Calculated properties

Task: estimate the the RPA on the volume (on r²SCAN's orbitals) result for K2Nb3SbO11 (P-1).
Answer: RPA equilibrium volume 12.43 Å³ per atom

Q: What does the RPA on the volume (on r²SCAN's orbitals) give for Na₂SnOsO₆ (P2₁/c)?
A: The RPA equilibrium volume is 11.33 Å³ per atom.

Q: What does the RPA on the volume (on r²SCAN's orbitals) give for WNi₄ (I4/m)?
A: The RPA equilibrium volume is 11.62 Å³ per atom.
In experiments on it, the volume is 11.67 Å³/atom (diffraction).

Q: What does the RPA on the volume (on r²SCAN's orbitals) give for RuIr₃ (Pm3̄m)?
A: The RPA equilibrium volume is 14.11 Å³ per atom.